Q: What does PBEsol give for Y2ZnMnO6 in C2/m (spins alternating (010) planes)?
A: The mass density is 5.997 g/cm^3 and the mean NN distance is 1.964 Å.

Q: What does r²SCAN give for minium (Pb3O4) (under uniaxial strain of -3.6% in the [110] direction)?
A: The hole effective mass (harmonic mean over directions) is 1.050 m_e, the E_strain is 5.815 meV atom⁻¹ and the uniaxial stress (+ tensile, − compressive) is -2.572 GPa.

Task: estimate the MACE-MPA-0 (machine-learned potential) result for HfTa2VC3 in R3m.
Answer: volume 12.1 Å³/atom

Q: What does rev-vdW-DF2 give for ZrSn2S4Se2 in Cm?
A: The formation energy is -0.80 eV atom⁻¹.

Task: estimate the PET-OMat-S (machine-learned potential) result for Fe4CoPdAu2 in I4/mmm.
Answer: volume 13.9 Å³/atom

Task: estimate the revPBE0 result for PbSnO3 in C2/m.
Answer: calculated lowest direct band-gap energy E_dir 3.901 eV
When PbSnO3 (Fd-3m) is measured, the band gap is 2.8 eV (powder, UV-vis diffuse reflectance).

Task: estimate the r²SCAN result for NbMoCo10 in R-3 (remark: doubtful: it includes the strain energy of another functional's geometry).
Answer: formation energy 0.13 eV atom⁻¹

Task: estimate the PET-OMAD-S (machine-learned potential) result for ordered In0.375Al0.625P0.75As0.25 in R3m.
Answer: volume 22.8 Å³/atom

Q: What does rev-vdW-DF2 give for Pd3TeSSe4 in P3m1?
A: The reflectance (589 nm) is 75.12 %, the index of refraction at 589 nm is 2.032, the optical constant k at λ = 589 nm is 4.845, the index of refraction at 193 nm is 1.647 and the optical constant k at λ = 193 nm is 1.139.

Task: estimate the PBEsol result for Ca2Ir4CdSi3 in P-4m2.
Answer: bulk modulus B_0 156 GPa

Q: What does rVV10 give for C6H14N4O4Te2 in P-1?
A: The bulk modulus B_0 is 11 GPa.

Task: estimate the WC result for ScIrCoSi in F-43m (remark: doubtful: it includes the strain energy of another functional's geometry).
Answer: formation energy -0.70 eV atom⁻¹

Task: estimate the vdW-DF-cx result for ScCuSe2 in R-3m.
Answer: bulk modulus B_0 56 GPa

Q: What does PET-OMat-S (machine-learned potential) give for Pb3ZnSTe3 in R3m?
A: The formation energy is -0.33 eV atom⁻¹.

Q: What does SCAN+rVV10 give for Hf2InP in P63/mmc (+1.5% equibiaxial strain in (0001))?
A: The electronic DOS in a window of about ±0.2 eV centered on the Fermi energy is 0.300 states/eV per atom.

Task: estimate the SCAN+rVV10 result for M'-type GdTaO4.
Answer: total magnetic moment per atom 1.17 Bohr magnetons per atom
Measurements on GdTaO4 (C2/c) find a saturation moment per atom of 1.147 μB (powder, saturating magnetisation at 2 K and 9 T).

Q: What does MS-PBEl give for SrLi4Ge3 in P4/mmm?
A: The electronic DOS in a window of about ±0.2 eV centered on the Fermi energy is 0.456 states/eV per atom.

Task: estimate the MACE-MPA-0 (machine-learned potential) result for TiRhCu2 in I4/mmm.
Answer: volume 13.4 Å³/atom

Q: What does PBEsol give for Pb2MgSi2O7 in P-421m (remark: without LO-TO splitting)?
A: The top zone-centre optical mode is 1027 cm-1.

Task: estimate the PBEsol result for Pd3Au2Ga2 in C2/m.
Answer: a-axis lattice constant 7.456 Å, lattice parameter b 4.323 Å, c 7.231 Å, mass density 12.94 g/cm^3, mean NN distance 2.599 Å and conventional unit-cell parameter β 110.1 deg

Task: estimate the MACE-MPA-0 (machine-learned potential) result for Pd4Cu3Ge in I4/mmm (remark: without LO-TO splitting).
Answer: top zone-centre optical mode 207 cm-1

Q: What does r2SCAN+D3(BJ) give for Hf4VSSe9 in P3m1?
A: The electronic DOS in a window of about ±0.4 eV centered on the Fermi energy is 0.205 states/eV per atom, the electron spin polarization in an energy window around E_F is 66.38 % and the maximum local spin moment is 1.488 Bohr magnetons.

Q: What does GAM give for Cu2GeTe3 in Fdd2 (remark: doubtful: it includes the strain energy of another functional's geometry)?
A: The formation energy is 0.02 eV atom⁻¹.
In experiments on Cu2GeTe3 (phase not stated), the formation enthalpy is -92 kJ/mol (298 K, EMF).

Q: What does HSE06 give for ordered Ga0.2Al0.8P0.8Sb0.2 in R3m?
A: The calculated bandgap energy is 0.66 eV.

Task: estimate the PET-OMAD-S (machine-learned potential) result for ordered BiSbSe1.5Te1.5 in P2/m (remark: doubtful: it includes the strain energy of another functional's geometry).
Answer: formation energy -0.23 eV atom⁻¹

Task: estimate the OFR2 result for Pt2Si3 in P63/mmc (under uniaxial strain of +1% in the [11-20] direction).
Answer: reflectance (589 nm) 47.57 %, index of refraction at 589 nm 2.918, optical constant k at λ = 589 nm 2.629, index of refraction at 193 nm 2.076 and optical constant k at λ = 193 nm 2.021

Task: estimate the HSE06 result for Zr5FeZn4 in P4/mmm.
Answer: total magnetic moment per atom 0.04 Bohr magnetons per atom

Q: What does BLYP give for Mg4Au3Ga in R-3m?
A: The volume is 19.0 Å³/atom.

Q: What does r2SCAN+rVV10 give for ordered TiSe0.75Te1.25 in Cm?
A: The volume is 25.7 Å³/atom.

Q: What does LDA give for Rb2GeBr2I2 in I4/mmm (+2% equibiaxial strain in (001))?
A: The hole effective mass (harmonic mean over directions) is 0.161 m_e, the E_strain is 4.453 meV atom⁻¹ and the direction-averaged in-plane stress σ_ip (positive for tension) is 0.995 GPa.

Task: estimate the r²SCAN result for MnPd5 in Amm2 (under uniaxial strain of +0.75% in the [100] direction).
Answer: volume 15.0 Å³/atom

Q: What does BLYP give for Ti5Co in P4/mmm (remark: doubtful: the smearing may have much effect on the result)?
A: The maximum local spin moment is 0.008 Bohr magnetons.